Calculated properties

crystal & symmetry & system & functional & remark & result & measured \\
\hline
monoclinic BiMoTi$_4$ & #12 & - & PBEsol & - & bulk modulus K 131 GPa & - \\
tetragonal Ni$_2$PtRu & #119 & (100)-oriented surface, 7.3 Å thin film & r2SCAN & - & density of states within about 0.2 eV of the Fermi energy 1.589 states/eV per atom & - \\
orthorhombic In$_2$Ag$_3$Au$_8$ & #65 & neutral H interstitial, 26-atom simulation cell, with respect to the elemental phases & HSE06 & doubtful: it includes the strain energy of another functional's geometry & defect formation enthalpy ΔH$_f$ 0.7 eV & - \\
triclinic Al$_2$In$_2$AsSb$_3$ & #1 & - & SCAN & - & computed maximum gap around the Fermi energy 0.302 eV; computed gap between the highest occupied and lowest unoccupied levels 0.302 eV & - \\
TlCaBr$_3$ & - & isolated sheet & r²SCAN+D4 & - & E$_{vac}$ − E$_{VBM}$ 6.8 eV & - \\
tetragonal CoSc$_2$Mg & #123 & substitutional Hf impurity at the Sc site, substitution level 1/16 & HSE06 & doubtful: the average over energy may be far from the value at the Fermi level itself, and can even change the other way & density of states within about 0.4 eV of the Fermi energy 0.300 states/eV per atom; electron spin polarization in an energy window around E$_F$ 59.27 % & - \\
monoclinic ZnCd$_3$Se$_2$Te$_2$ & #6 & neutral vacancy on the Cd sublattice (site 3 of 3), 32-atom simulation cell, with respect to the elemental phases & PBEsol & - & defect formation enthalpy ΔH$_f$ 2.5 eV & - \\
orthorhombic ZrSc$_4$N$_5$ & #71 & (010)-oriented surface, 8.9 Å thin film & r²SCAN+SOC & doubtful: it includes the strain energy of another functional's geometry & surface formation energy 1.5 J m-2 & - \\
tetragonal Ga$_2$Ti$_2$Mg & #127 & - & PBEsol & - & density of states within about 0.2 eV of the Fermi energy 0.656 states/eV per atom; Hill shear modulus 74.27 GPa; Young's modulus E in the Hill approximation 180.4 GPa; stiffness matrix element C11 186.7 GPa; stiffness matrix element C12 45.60 GPa; stiffness matrix element C13 84.52 GPa & - \\
MgCo2P2 & I4/mmm & Sr substituting for Mg, 1 in 5 & PBEsol & - & density of states within about 0.4 eV of the Fermi energy 0.579 states/eV per atom; electron spin polarization in an energy window around E$_F$ 5.52 %; total spin magnetic moment of the cell 3.67 μ_B; maximum spin magnetic moment on a single atom 0.376 μ_B & - \\
monoclinic IrCs$_4$SO$_3$ & #8 & - & PBEsol & - & magnetic moment 0.1 μB per atom & - \\
triclinic Al$_3$Au$_8$La$_3$ & #2 & neutral vacancy on the Au sublattice (site 4 of 4), 28-atom simulation cell, with respect to the elemental phases & r²SCAN+SOC & doubtful: it includes the strain energy of another functional's geometry & defect formation enthalpy ΔH$_f$ 1.4 eV & - \\
Sc2Sb & - & (101) film, about 7 Å thick, with Cu for the outermost Sc & HSE06 & - & work function φ 4.2 eV & - \\
ZrNiAl-type AlPdGd & - & (10$\bar{1}$0)-oriented surface, 12.4 Å thin film & r2SCAN & - & work function φ 2.9 eV & - \\
Ag2CdSiSe2Te2 & C2 & B substituting for Si, 1 in 4 & HSE06 & doubtful: a missing or small moment may come from starting with too little spin, or none & computed maximum gap around the Fermi energy 1.148 eV; computed gap between the highest occupied and lowest unoccupied levels 0.000 eV & - \\
monoclinic MoTi$_2$ZrN$_2$ & #10 & neutral Ti-on-Mo antisite defect, 24-atom simulation cell, with respect to the elemental phases & OFR2 & doubtful: it includes the strain energy of another functional's geometry & defect formation enthalpy ΔH$_f$ -1.2 eV & - \\
CaIn2Ir4Ge4 & I-42m & (001) surface, 13.1 Å film & r²SCAN+D3(BJ) & - & surface formation energy 2.1 J m-2 & - \\
monoclinic Mo$_3$TiS$_2$Se$_6$ & #8 & substitutional As impurity at the S site (next to 3 Mo), substitution level 1/4 & PET-OMAD-S (machine-learned potential) & doubtful: it includes the strain energy of another functional's geometry & substitution energy E$_{sub}$ 1.6 eV & - \\
At3 K1 Rb2(11-20) surface & #164 & 5.2 Å thick film & HSE06 & - & E$_{vac}$ − E$_{VBM}$ 5.9 eV & - \\
orthorhombic lanthanum yttriate & #62 & substitutional Sr impurity at the Y site, substitution level 1/8 & r2SCAN & - & a 6.116 angstrom; unit cell dimension b 8.599 angstrom; c-axis lattice parameter 5.899 angstrom; average nearest-neighbor distance at the 6-coordinate dopant site 2.415 angstrom; change in average atomic volume 1.550 % & - \\
KNaCdSnS4 & I-4 & Au substituting for Cd, 1 in 4 & HSE06 & - & substitution energy E$_{sub}$ 2.1 eV & - \\
tetragonal MoTaN & #129 & substitutional Co impurity at the Mo site, substitution level 1/8 & PBEsol+DMFT & - & largest persistent d-electron local moment in the paramagnet 1.079 μ_B; highest instantaneous on-site magnetic moment of the d electrons 1.725 μ_B & - \\
tetragonal NpOI & #129 & isolated sheet, N = 2 layers & sX-LDA & - & maximum spin magnetic moment on a single atom 3.991 μ_B & - \\
PtCoSe$_4$ & - & neutral vacancy on the Co sublattice in a sheet, 36 atoms per supercell & r²SCAN+rVV10 & - & work function φ 5.6 eV & - \\
antiperovskite InSc$_3$N & #221 & substitutional Pd impurity at the In site, 14.3% Pd-doped & r2SCAN & - & density of states within about 0.4 eV of the Fermi energy 0.416 states/eV per atom & - \\
tetragonal Cr$_3$V$_5$ & #123 & - & SevenNet-l3i5 (machine-learned potential) & - & E$_{form}$ -0.1 eV atom⁻¹ & - \\
MnBiVO5 & P1 & Cu substituting for Mn, 1 in 4 & HSE06 & - & computed maximum gap around the Fermi energy 2.644 eV; computed gap between the highest occupied and lowest unoccupied levels 2.644 eV; total spin magnetic moment of the cell 4 μ_B; maximum spin magnetic moment on a single atom 4.357 μ_B & undoped MnBiVO5 (P-1): band gap = 1.8 eV (powder, diffuse reflectance) \\
cubic CuPt$_6$Fe & #225 & neutral vacancy on the Fe sublattice, 32-atom simulation cell, with respect to the elemental phases & r2SCAN & not the ground state & defect formation enthalpy ΔH$_f$ 1.7 eV & - \\
monoclinic Bi$_2$RuO$_6$ & #12 & substitutional Ge impurity at the Bi site (8-fold site), substitution level 1/8 & PBEsol & - & density of states within about 0.4 eV of the Fermi energy 0.362 states/eV per atom & - \\
tetragonal FeLuNO & #123 & (110)-oriented surface, 9.2 Å thin film & PET-OMat-S (machine-learned potential) & - & surface formation energy 0.8 J m-2 & - \\
ZnZr$_2$Mg$_2$ & - & slab model of the (001) surface, thickness: approx. 10 Å, indexing: ordered cell, substitution: Hg for outermost Mg & HISS+SOC & - & computed energy band gap 0.0 eV & - \\
tetragonal In$_3$TiSc$_{12}$ & #123 & neutral O interstitial, 32-atom simulation cell, with respect to the elemental phases & LDA & doubtful: it includes the strain energy of another functional's geometry & defect formation enthalpy ΔH$_f$ -6.9 eV & - \\